DFT results

Crystal & Symmetry & System & Method & Remark & Result & experiment \\
\hline
yttrium manganese arsenide YMnAs2 & P4/nmm, No. 129 & - & SevenNet-0 (machine-learned potential) & - & elastic modulus C11 131.1 GPa; elastic modulus C12 73.17 GPa; elastic modulus C13 55.17 GPa; elastic modulus C33 141.7 GPa; elastic modulus C44 -7.26 GPa & - \\
ZnO & R-3m & on the lattice of NiO & DFT-PBEsol & doubtful & elastic modulus C11 422.2 GPa; elastic modulus C12 234.8 GPa & - \\
Ni4AgCoSn2 & R3m & - & PET-OMat-S (machine-learned potential) & - & elastic modulus C11 214.3 GPa; elastic modulus C12 120.5 GPa; elastic modulus C13 96.14 GPa; elastic modulus C33 211.8 GPa; elastic modulus C44 14.56 GPa & - \\
ordered K0.5Na0.5NbO3 & R3, No. 146 & - & SevenNet-0 (machine-learned potential) & - & elastic modulus C11 163.0 GPa; elastic modulus C12 57.93 GPa; elastic modulus C13 52.69 GPa; elastic modulus C33 182.0 GPa; elastic modulus C44 10.58 GPa & - \\
copper zirconium hydride CuZrH6 & R-3m, No. 166 & - & PET-MAD-S 1.6 (machine-learned potential) & - & elastic modulus C11 202.7 GPa; elastic modulus C12 82.55 GPa; elastic modulus C13 49.75 GPa; elastic modulus C33 128.0 GPa; elastic modulus C44 -0.77 GPa & - \\
TaRuCN & P-6 & - & PET-OMat-S (machine-learned potential) & - & elastic modulus C11 227.2 GPa; elastic modulus C12 269.2 GPa; elastic modulus C13 224.0 GPa; elastic modulus C33 438.3 GPa; elastic modulus C44 34.47 GPa & - \\
HfWSi & F-43m & - & MACE-MPA-0 (machine-learned potential) & - & elastic modulus C11 141.5 GPa; elastic modulus C12 129.9 GPa; elastic modulus C44 -66.58 GPa & - \\
CaHg2Bi2 intermetallic & P-3m1, No. 164 & - & PET-OMAD-S (machine-learned potential) & - & elastic modulus C11 64.76 GPa; elastic modulus C12 43.53 GPa; elastic modulus C13 28.98 GPa; elastic modulus C33 45.17 GPa; elastic modulus C44 0.60 GPa & - \\
CuZrTeO6 & P42nm & - & SevenNet-0+D3(BJ) (machine-learned potential) & - & elastic modulus C11 189.2 GPa; elastic modulus C12 127.0 GPa; elastic modulus C13 137.5 GPa; elastic modulus C33 277.8 GPa; elastic modulus C44 -7.44 GPa & - \\
rock-salt chromium mononitride & - & - & DFT (LDA) & not the ground state; doubtful & elastic modulus C11 651.1 GPa & CrN (Fm-3m): C11 = 540 GPa (film, X-ray diffraction strain analysis of a polycrystalline coating) \\
KAgO & P63/mmc & - & SevenNet-0 (machine-learned potential) & - & elastic modulus C11 67.06 GPa; elastic modulus C12 79.29 GPa; elastic modulus C13 17.67 GPa; elastic modulus C33 46.06 GPa; elastic modulus C44 13.60 GPa & - \\
fluorite HfH2 & Fm-3m & - & SevenNet-l3i5 (machine-learned potential) & doubtful: the cell is unstable against strain in DFT & elastic modulus C11 110.1 GPa; elastic modulus C12 160.1 GPa; elastic modulus C44 0.83 GPa & - \\
titania (TiO2) & P42/nmc, No. 137 & - & DFT-PBEsol & doubtful: the cell is unstable against strain in DFT & elastic modulus C11 299.2 GPa; elastic modulus C12 330.9 GPa; elastic modulus C13 67.42 GPa; elastic modulus C33 193.7 GPa; elastic modulus C44 -152.0 GPa & - \\
NbMo & R-3m & - & MACE-MPA-0 (machine-learned potential) & - & elastic modulus C11 285.7 GPa; elastic modulus C12 167.8 GPa; elastic modulus C13 141.6 GPa; elastic modulus C33 344.3 GPa; elastic modulus C44 8.55 GPa & - \\
TaTi3 intermetallic & Fm-3m, No. 225 & - & MACE-MPA-0 (machine-learned potential) & - & elastic modulus C11 108.9 GPa; elastic modulus C12 116.5 GPa; elastic modulus C44 33.73 GPa & - \\
CsCl-type ruthenium monosilicide & Pm-3m, No. 221 & - & BLYP & - & elastic modulus C11 410.1 GPa & - \\
PbZn4S4Se & R3m, No. 160 & - & MACE-MPA-0 (machine-learned potential) & - & elastic modulus C11 85.23 GPa; elastic modulus C12 38.85 GPa; elastic modulus C13 28.27 GPa; elastic modulus C33 99.49 GPa; elastic modulus C44 -31.20 GPa & - \\
FePtPd2 intermetallic & F-43m, No. 216 & - & SevenNet-0 (machine-learned potential) & - & elastic modulus C11 163.9 GPa; elastic modulus C12 189.5 GPa; elastic modulus C44 62.71 GPa & - \\
Sr4GeBr4 & P-43m, No. 215 & same cell size and shape as Ca4GeBr4 & DFT-PBEsol & - & elastic modulus C11 54.19 GPa; elastic modulus C12 37.98 GPa; elastic modulus C44 -18.73 GPa & - \\
NbMoCN & P3m1 & - & SevenNet-l3i5 (machine-learned potential) & - & elastic modulus C11 402.9 GPa; elastic modulus C12 251.9 GPa; elastic modulus C13 259.6 GPa; elastic modulus C33 562.6 GPa; elastic modulus C44 -131.7 GPa & - \\
PbSiCl6 & P312, No. 149 & - & MACE-MPA-0+D3(BJ) (machine-learned potential) & - & elastic modulus C11 18.11 GPa; elastic modulus C12 18.47 GPa; elastic modulus C13 2.87 GPa; elastic modulus C33 20.71 GPa; elastic modulus C44 0.88 GPa & - \\
NiPt intermetallic & Pm-3m, No. 221 & - & DFT-PBEsol & doubtful: the cell is unstable against strain in DFT & elastic modulus C11 205.3 GPa; elastic modulus C12 280.4 GPa; elastic modulus C44 156.7 GPa & - \\
vanadium(II) bromide (VBr2) & P-3m1, No. 164 & same cell size and shape as VI2 & DFT (LDA) & - & elastic modulus C11 48.55 GPa; elastic modulus C12 2.04 GPa; elastic modulus C13 -4.48 GPa; elastic modulus C33 -5.37 GPa; elastic modulus C44 2.42 GPa; largest atomic spin magnetic moment 3.180 μB & - \\
Ta4Ge3C & P-43m, No. 215 & - & PET-OMAD-S (machine-learned potential) & doubtful: the cell is unstable against strain in DFT & elastic modulus C11 129.5 GPa; elastic modulus C12 117.6 GPa; elastic modulus C44 -17.71 GPa & - \\
SrSe2 & I4/mcm & on the lattice of SrS2 & SevenNet-0 (machine-learned potential) & - & elastic modulus C11 88.47 GPa; elastic modulus C12 75.59 GPa; elastic modulus C13 49.17 GPa; elastic modulus C33 78.62 GPa; elastic modulus C44 -8.28 GPa & - \\
HgSiN2 & P3m1 & - & MACE-MPA-0 (machine-learned potential) & - & elastic modulus C11 194.9 GPa; elastic modulus C12 67.85 GPa; elastic modulus C13 127.5 GPa; elastic modulus C33 421.6 GPa; elastic modulus C44 -0.32 GPa & - \\
Y3GaN4 & R-3m & on the lattice of Y3ScN4 & DFT (r2SCAN) & - & elastic modulus C11 261.6 GPa; elastic modulus C12 129.9 GPa; elastic modulus C13 56.87 GPa; elastic modulus C33 326.1 GPa; elastic modulus C44 49.09 GPa & - \\
yttrium gallium aluminum nitride YGaAl2N4 & P3m1, No. 156 & - & DFT-PBE & doubtful: the cell is unstable against strain in DFT & elastic modulus C11 263.1 GPa; elastic modulus C12 87.65 GPa; elastic modulus C13 90.11 GPa; elastic modulus C33 304.3 GPa; elastic modulus C44 -5.75 GPa & - \\
B2NSb & P-6m2 & on the lattice of B2NAs & rVV10 & doubtful & elastic modulus C11 202.9 GPa; elastic modulus C12 746.8 GPa; elastic modulus C13 29.12 GPa; elastic modulus C33 32.24 GPa; elastic modulus C44 -20.37 GPa & - \\
β-titanium & - & - & PBE+D3(BJ)-ATM+SOC & doubtful: the cell is unstable against strain in DFT & elastic modulus C11 102.9 GPa; elastic modulus C12 120.8 GPa; elastic modulus C44 42.98 GPa & - \\
gold aluminum oxide AuAlO2 & R-3m, No. 166 & - & SevenNet-l3i5 (machine-learned potential) & - & elastic modulus C11 351.8 GPa; elastic modulus C12 138.0 GPa; elastic modulus C13 83.08 GPa; elastic modulus C33 294.1 GPa; elastic modulus C44 -62.25 GPa & - \\
Mn2PBr & P3m1 & - & PET-OMat-S (machine-learned potential) & not the ground state; doubtful: it relaxed to a cell whose proportions differ from the given one's by over 8% & elastic modulus C11 21.08 GPa; elastic modulus C12 13.61 GPa; elastic modulus C13 12.90 GPa; elastic modulus C33 46.75 GPa; elastic modulus C44 -2.73 GPa & - \\